Calculated properties

| compound | space group | case | lab value | method | remark | result |
|---|---|---|---|---|---|---|
| Pd | - | - | volume 14.75 Å³/atom (diffraction) | DFT-LDA | - | volume 14.2 Å³ per atom |
| K₂V₂B₂O₇ | No. 163 | - | - | PBE+U | - | lattice constant a 5.206 Å; lattice constant c 17.41 Å |
| ScBiAl₂O₆ (scandium bismuth aluminum oxide) | No. 146 | - | - | MACE-MPA-0 (machine-learned potential) | - | formation energy -2.73 eV per atom |
| Fe₃Co intermetallic | No. 221 | in the unit cell of Fe₃Pt | - | revPBE | doubtful | mean Fermi velocity 2.254 10⁵ m/s |
| Ta₂WMoS₈ (tantalum tungsten molybdenum sulfide) | No. 25 | (010) plane strained biaxially by -2% | - | PBE+D3(BJ) | - | volume 17.4 Å³ per atom |
| TiTaCr₂C₂ (titanium tantalum chromium carbide) | No. 99 | - | - | SevenNet-0 (machine-learned potential) | without LO-TO splitting | highest zone-center phonon frequency 738 cm⁻¹ |
| BaFe₂P₂I₂ | No. 71 | - | - | r²SCAN | - | theoretical band gap 0.00 eV |
| SrHg₄S₅ (strontium mercury sulfide) | No. 166 | - | - | PET-OMAD-S (machine-learned potential) | - | formation energy -0.46 eV per atom |
| Co₃NiCu₂ intermetallic | No. 8 | under uniaxial strain of +2% in the [010] direction | - | MACE-MPA-0 (machine-learned potential) | - | energy relative to the unstrained cell 3.070 meV/atom; uniaxial stress, positive in tension 4.207 GPa |
| ordered ReS₁.₅Se₀.₅ | - | isolated sheet | - | GGA-PBEsol | - | density of states within about 0.2 eV of the Fermi level 0.251 states/eV per atom |
| NiCu₂Zn intermetallic | No. 123 | under uniaxial strain of +3% in the [001] direction | - | GGA-PBE | - | mean transverse strain -1.024 % |
| ordered Sn₂.₅Ge₀.₅C₂ | No. 160 | - | - | r²SCAN+SOC | - | density of states within about 0.2 eV of the Fermi level 0.136 states/eV per atom |